Simulation summary

| Formula | Space group | Method | Remark | Index of refraction (n) | Double refraction | experiment |
|---|---|---|---|---|---|---|
| Be2SiO4 | R-3 | BLYP | of the electrons alone, at long wavelengths | 1.68 | 0.0159 | refractive index 1.654 (phenacite, at 589 nm, single listed index), size of the birefringence 0.016 (phenakite, single crystal, at 589 nm) |
| malayaite (CaSnSiO₅) | - | r²SCANh | of the electrons alone, at long wavelengths | 1.76 | 0.0456 | refractive index 1.784 (malayaite, at 589 nm, single value given for biaxial mineral) |
| monoclinic magnesium tungstate | - | B3LYP | of the electrons alone, at long wavelengths | 1.98 | 0.192 | refractive index 1.988 (at 633 nm, least principal value, prism coupler) |
| barium neodymium titanium oxide BaNd₂Ti₃O₁₀ | No. 11 | HSE06 | it relaxed far from the starting structure; of the electrons alone, at long wavelengths | 2.12 | 0.0586 | - |
| Al2Mo3O12 | P21/c | PBE+D3 | D3 may have made this false; of the electrons alone, at long wavelengths | 1.80 | 0.0243 | - |
| pyrite iron(II) disulfide | - | HSE06+D3 | of the electrons alone, at long wavelengths | 3.15 | 0.000 | refractive index 2.5 (pyrite type, at 496 nm) |
| rock-salt lithium chloride | - | revPBE+D3 | of the electrons alone, at long wavelengths | 1.74 | 0.000 | refractive index 1.646 (extrapolated to infinite wavelength) |
| grossular (Ca₃Al₂Si₃O₁₂) | - | HSE06+D3 | of the electrons alone, at long wavelengths | 1.73 | 0.000 | refractive index 1.734 (at 589 nm) |